vdW-DF3-opt2 gives 1T-platinum(IV) sulfide [P-3m1] a cell parameter a of 3.587 Å and a unit cell dimension c of 4.848 Å. In the lab, it shows a = 3.55 Å (CdI2 type).

RPBE predicts that Lu5Si3 [P6_3/mcm] has an atomic volume of 23.1 Å3/atom. Measurements on Lu5Si3 (P63/mcm) find a volume of 22.35 Å³/atom (diffraction).

optB88-vdW gives cubic Cs2KMnF6 a Mn spin moment of 3.17 μ_B.

G₀W₀@PBE predicts that InAlP2 [I-42d] (on the r2SCAN structure) has a theoretical VBM–CBM gap of 2.41 eV. In the lab, Al0.5In0.5P (alloy, F-43m) shows a smallest direct gap of 2.69 eV (film, 5 K).